Benchmark for C4H11NO6P2 (P-1)

Volume: calculated: r2SCAN+rVV10 8.42 Å³/atom | experiment: 8.75 Å³/atom (293 K, diffraction)